Computed values

Within GLLB-SC, orthorhombic Ca2MgHgN2I2 [Cmm2, orthorhombic] is found to have an effective mass of electrons of 0.40 mₑ. Fe2O3 [R-3c] was studied in LDA, where its theoretical VBM–CBM gap equals 0.00 eV. In the lab, Fe2O3 (α) shows a band gap of 2.1 eV (approximate, n-type). Within MACE-MPA-0 (machine-learned potential), monoclinic CoNi3B2 [C2, monoclinic] is found to have a lowest optical phonon frequency at Γ (imaginary shown as negative) of 123.4 cm-1. Within PBE, HfZr2TiO8 [Amm2] (at 8 GPa) is found to have a volume per atom of 10.7 Å^3/atom. trigonal ScGaN2 [P3m1, trigonal] was studied in r²SCAN, where its volume per atom equals 13.0 Å^3/atom. rutile (titania) (biaxially strained by +0.5% in the (001) plane) was studied in PBEsol (remark: doubtful), where its lowest optical phonon frequency at Γ (imaginary shown as negative) equals 49.03 cm-1. wurtzite cadmium selenide [P63mc, hexagonal] was studied in PBEsol, where its lowest optical phonon frequency at Γ (imaginary shown as negative) equals 32.95 cm-1. tetragonal Ga2AlP3 [I-4m2, tetragonal] (under 2 GPa pressure) was studied in GLLB-SC, where its theoretical VBM–CBM gap equals 2.70 eV. rhombohedral Sc2YGa2N5 [R3m, rhombohedral] was studied in PBEsol, where its volume per atom equals 11.1 Å^3/atom. Within PBE, tetragonal DyCo4Al8 [I4/mmm, tetragonal] (remark: 4f levels left out) is found to have a theoretical lowest unoccupied minus highest occupied band energy on the Brillouin-zone sampling grid (can exceed the band gap, 0 if smaller than 0.1 eV) of 0.00 eV. Within PBE, CsCl-type TiRu is found to have a volume per atom of 14.6 Å^3/atom. In experiments on it, the volume is 14.47 Å³/atom (diffraction). Within PET-OMat-S (machine-learned potential), HfCrN2 [P-6m2] is found to have an isotropic shear modulus μ (Hill approximation) of 155.4 GPa, an E_VRH of 394.5 GPa, a stiffness matrix element C11 of 429.3 GPa, a stiffness matrix element C12 of 155.6 GPa, a stiffness matrix element C13 of 190.7 GPa and a stiffness matrix element C33 of 714.5 GPa. delafossite LuAgO2 [R-3m, rhombohedral] was studied in PBEsol, where its lowest optical phonon frequency at Γ (imaginary shown as negative) equals 77.86 cm-1, its average high-frequency dielectric constant equals 5.377, its n∞ (orientational average) equals 2.319 and its signed birefringence (nε − nω) equals -0.092. A freestanding sheet of Sn2Ge2SeTe3 was studied in r2SCAN+rVV10 (remark: doubtful), where its electron affinity (EA) equals 3.62 eV. Within PBEsol, nantokite (cuprous chloride) is found to have a volume per atom of 18.9 Å^3/atom. In the lab, it shows a volume of 19.90 Å³/atom (diffraction). Within PBE, K3Na2Br5 [I4/mmm] is found to have a hole effective mass (harmonic mean over directions) of 1.497 mₑ, an isotropic shear modulus μ (Hill approximation) of 8.35 GPa, an E_VRH of 21.10 GPa, a stiffness matrix element C11 of 25.13 GPa and a stiffness matrix element C12 of 13.11 GPa.